Simulation summary

We ran r2SCAN on a (001) slab of C$_2$MoTh [Pnma, no. 62] and found that its work function is 3.93 eV. We ran r2SCAN+rVV10 on AgCdInSe$_3$ [Cm, no. 8] and found that its bulk modulus is 53 GPa. When AlGaSb$_2$ [R3m, no. 160] is calculated with GW (G₀W₀@HSE06), the calculated band gap is 1.30 eV. When Ga$_2$Mn$_3$O$_8$ [C2/m, no. 12] is calculated with r2SCAN, the shear modulus is 72 GPa and the Young's modulus is 189 GPa. We ran r2SCAN+U on CuMo$_2$O$_8$Zn [P1, no. 1] and found that its volume is 14.3 Å³/atom. When Pt$_3$Ta [Pmmn, no. 59] is calculated with a learned potential, at 300 K with vibrations, on a structure that the potential relaxed and DFT didn't, the volume at 300 K with vibrations by a learned potential is 15.39 Å³ per atom. In the lab, it shows a volume of 15.39 Å³/atom (diffraction). We ran r2SCAN on CaSiZn [P6$_3$/mmc, no. 194] and found that its bulk modulus is 60 GPa. When Ag$_3$NiSc$_4$ [P4/mmm, no. 123] is calculated with r2SCAN, the volume is 18.8 Å³/atom. When HgSO$_4$·H$_2$O [Pna2$_1$, no. 33] is calculated with r2SCAN+rVV10, the net magnetic moment is 0.00 μB/atom. When NiAs-type titanium monosulfide (double counting: fixed, bands: pbesol, kelvin: 600) is calculated with PBEsol+DMFT at 600 K with a fixed double counting, paramagnetic, the paramagnet's gap by DMFT is 0.0 eV, the mass enhancement by DMFT is 1.33, the electronic heat capacity coefficient γ by DMFT, per formula unit is 4.8 mJ/(mol K²), the paramagnet's largest lasting local moment along one axis by DMFT is 0.21 μB and the largest instantaneous local moment along one axis by DMFT is 1.63 μB. When orthorhombic indium vanadate is calculated with G₀W₀@r2SCAN, the least direct gap by G0W0 from r2SCAN is 5.37 eV and the excess of the least direct gap over the band gap by G0W0 from r2SCAN is 0.00 eV. When KTe$_2$Y [R$\bar{3}$m, no. 166] is calculated with r2SCAN+rVV10, the net magnetic moment is 0.00 μB/atom.